When a Ni<sub>Au</sub> center in intermetallic AuCu [R-3m] (1-in-16 replacement) is calculated with r2SCAN meta-GGA, the lattice constant a is 2.832 Å, the c lattice constant is 12.61 Å, the average nearest-neighbor distance at the 12-coordinate dopant site is 2.669 Å and the per-atom volume change ΔV/V<sub>0</sub> is -1.558 %.
We ran DFT (PBEsol) on Ce substituting for Sr in rock-salt SrO [Fm-3m] (1 in 16) and found that its lattice constant a is 5.120 Å, its average nearest-neighbor distance at the 6-coordinate dopant site is 2.434 Å and its per-atom volume change ΔV/V<sub>0</sub> is -0.786 %.
When B-site Zn (site 2 of 5) in Al2B5N7 [R3m, #160] (dopant: Zn, 5%) is calculated with r2SCAN meta-GGA, the lattice constant a is 2.743 Å, the c lattice constant is 47.28 Å, the average nearest-neighbor distance at the 4-coordinate dopant site is 1.885 Å and the per-atom volume change ΔV/V<sub>0</sub> is 2.526 %.
When nickel tin antimonide (NiSnSb) [Pmn2<sub>1</sub>] is calculated with r2SCAN meta-GGA, the lattice constant a is 3.543 Å, the b is 5.404 Å and the c lattice constant is 6.518 Å.
When a (110) film of Mn2CoZn (about 8 Å thick) is calculated with DFT (PBEsol) (remark: doubtful), the lattice constant a is 4.018 Å, the b is 5.682 Å, the mean NN distance is 2.396 Å and the height difference Δz between the highest and lowest atoms is 7.288 Å.
We ran r2SCAN meta-GGA on Se substituting for Br (4-fold site) in CsPbBr3 [Cmcm] (1 in 18) and found that its lattice constant a is 4.517 Å, its b is 14.99 Å, its c lattice constant is 11.36 Å, its average nearest-neighbor distance at the 2-coordinate dopant site is 2.755 Å and its per-atom volume change ΔV/V<sub>0</sub> is -1.156 %.
When MgHf4Zn [P4/mmm] is calculated with r2SCAN meta-GGA, the lattice constant a is 3.181 Å, the c lattice constant is 12.46 Å, the D<sub>calc</sub> is 10.59 g/cm3, the mean NN distance is 2.990 Å and the shortest interatomic distance is 2.876 Å.
When a Cl<sub>O</sub> center (site 3 of 4) in AsNbO<sub>4</sub> [Pc] (1-in-16 replacement) is calculated with HSE06 hybrid DFT, the lattice constant a is 5.280 Å, the b is 5.563 Å, the c lattice constant is 5.833 Å, the average nearest-neighbor distance at the 2-coordinate dopant site is 2.400 Å and the per-atom volume change ΔV/V<sub>0</sub> is 7.167 %.
When Bi substituting for Te (next to 3 Ag and 1 Te) in Ag2Te2S [P-1] (1 in 12) is calculated with r2SCAN meta-GGA, the lattice constant a is 4.348 Å, the b is 7.244 Å, the c lattice constant is 8.979 Å, the average nearest-neighbor distance at the 4-coordinate dopant site is 2.895 Å and the per-atom volume change ΔV/V<sub>0</sub> is 0.222 %.
When palladium cobalt germanide (PdCoGe) [P-62m] is calculated with r2SCAN meta-GGA (remark: not the ground state; doubtful: the cell's symmetry or starting geometry may have kept it from a lower structure), the lattice constant a is 6.894 Å and the c lattice constant is 3.013 Å.
When PtSbS (P213) is measured, a = 6.174 Å (ullmannite-type cubic, 300 K, powder X-ray diffraction). When PtSbS [P2<sub>1</sub>3] is calculated with r2SCAN meta-GGA, the lattice constant a is 6.243 Å.
We ran HSE06 hybrid DFT on a Te<sub>Mg</sub> center in chalcopyrite magnesium silicon arsenide (1-in-10 replacement) and found that its lattice constant a is 6.000 Å, its c lattice constant is 10.53 Å and its per-atom volume change ΔV/V<sub>0</sub> is 1.117 %.
We ran r2SCAN meta-GGA on a Bi<sub>Ge</sub> center in alpha-germanium telluride (1-in-27 replacement) and found that its lattice constant a is 4.204 Å, its c lattice constant is 11.06 Å, its average nearest-neighbor distance at the 3-coordinate dopant site is 3.027 Å and its per-atom volume change ΔV/V<sub>0</sub> is 1.084 %.
When silver copper indium sulfide (Ag<sub>2</sub>CuInS<sub>4</sub>) [I-4] is calculated with r2SCAN meta-GGA, the lattice constant a is 5.687 Å and the c lattice constant is 10.88 Å.
When a Si<sub>Fe</sub> center in alpha-iron (1-in-32 replacement) is calculated with r2SCAN meta-GGA, the lattice constant a is 2.857 Å, the average nearest-neighbor distance at the 8-coordinate dopant site is 2.474 Å and the per-atom volume change ΔV/V<sub>0</sub> is -1.095 %.
We ran r2SCAN meta-GGA on a Sb<sub>Sn</sub> center in potassium strontium tin bromide (K<sub>2</sub>SrSnBr<sub>6</sub>) [R3] (1-in-4 replacement) and found that its lattice constant a is 8.097 Å, its c lattice constant is 19.92 Å, its average nearest-neighbor distance at the 6-coordinate dopant site is 3.098 Å and its per-atom volume change ΔV/V<sub>0</sub> is -0.693 %.